Simulation summary

Crystal & Symmetry & Case & Functional & Result & experimental value \\
\hline
hcp copper & - & (112̄0) biaxial strain, ε = -2.4% & GFN1-xTB (tight binding) & volume 14 Å³/atom & unstrained Cu (Fm-3m): volume = 11.83 Å³/atom (diffraction) \\
lithium palladium oxide (Li₂PdO₂) & #5 & - & r²SCAN & calculated E_g 0.3 eV & - \\
ordered Ga₂Sb₀.₅P₁.₅As & #8 & - & GGA-PBEsol & calculated E_g 0.2 eV & - \\
titanium & #191 & at a pressure of 8 GPa & GGA-PBE & lowest optical-branch frequency at the BZ center (negative for an imaginary mode) 141.4 cm⁻¹ & - \\